DFT results

compound, space group, system, functional, volume [Å³ per atom], experiment
TaW, "Cmmm, no. 65", -, EAM (force field), 16.8, -
SnCSi6, P-42m, -, r2SCAN, 18.7, -
ZnGa2SnN4, I-42m, -, PBEsol, 12.3, -
Sr2BiCl, R-3m, -, optB88-vdW, 34.9, -
SrCaAg2, "P4/mmm, no. 123", -, r2SCAN, 27.3, -
Zr2TaNbO8F2, "P2, no. 3", -, r2SCAN, 13.3, -
Ca2LaYZn2, "Pm, no. 6", -, HSE06, 30.4, -
PbCdSn2Se4, "P2/m, no. 10", uniaxially strained by +0.75% along [100], HSE06, 26.8, -
BeZn4S3Te2, "R3m, no. 160", ε_biax = +2% in the (10-10) plane, PBEsol, 22.1, -
Sn4Te4SeS, "P2/m, no. 10", -, r2SCAN+rVV10, 29.2, -
t-zirconia, -, uniaxially strained by -2% along [001], PET-MAD-S 1.6+D3(BJ) (machine-learned potential), 11.0, unstrained ZrO2 (P42/nmc): volume = 11.16 Å³/atom (diffraction)
Sr2PdCu, "R3m, no. 160", ε_biax = -2% in the (11-20) plane, PBEsol, 30.2, -
V3Al, "P4/mmm, no. 123", -, r2SCAN, 13.8, -
In5AlAs6, "P3m1, no. 156", -, r2SCAN+SOC, 27.5, -
wurtzite CdO, P63mc, started as wurtzite, PBEsol, 16.2, CdO (Fm-3m): volume = 12.95 Å³/atom (diffraction)
titanium dioxide-II, "Pbcn, no. 60", -, PET-OMAD-S (machine-learned potential), 10.1, "TiO2 (P42/mnm): volume = 10.39 Å³/atom (300 K, diffraction)"
Cu2ZnGeSe4, I-4, -, PBEsol, 21.4, Cu2ZnGeSe4 (I-42m): volume = 21.73 Å³/atom (diffraction)
Al5As4Sb, "R3m, no. 160", -, r2SCAN, 24.1, -
NiPtPd8Bi2, C2/m, at 1.5 GPa, HSE06, 15.8, -
Al6N5As, "P31m, no. 157", -, PET-OMat-S (machine-learned potential), 12.2, -
SrMgAgSn2, "I-4m2, no. 119", -, OFR2, 25.7, -
AlIn3, "P63/mmc, no. 194", -, PBEsol, 23.6, -
W3Ge4Si2, C222, -, PET-MAD-S 1.6 (machine-learned potential), 14.4, -
La2YTi, "Pmmm, no. 47", -, MS0, 29.7, -